B2 rhodium aluminide (space group Pm-3m, #221), +1% uniaxial strain parallel to [110] by PET-OMat-S (machine-learned potential) => energy relative to the unstrained structure 1.014 meV atom⁻¹, applied uniaxial stress (σ > 0 for tension) 2.429 GPa
Sc2CuAgSe4 (scandium copper silver selenide) (space group Cm, #8), under an applied pressure of 6 GPa by r²SCAN => first-shell Se bond distance (max.) 2.761 Å, volume change -8.707 %
ordered In0.5Ga0.5Se (space group P3m1, #156), sheared by +1.5% between the [11-20] and [0001] axes by rVV10 => lowest optical phonon frequency at Γ (imaginary shown as negative) 18.63 cm^-1
A15 niobium-germanium (space group Pm-3n, #223), -0.75% uniaxial strain parallel to [110] by SevenNet-l3i5 (machine-learned potential) => mean atomic volume 17.3 Å3/atom [experiment: unstrained Nb3Ge (Pm-3n): volume 17.25 Å³/atom (diffraction)]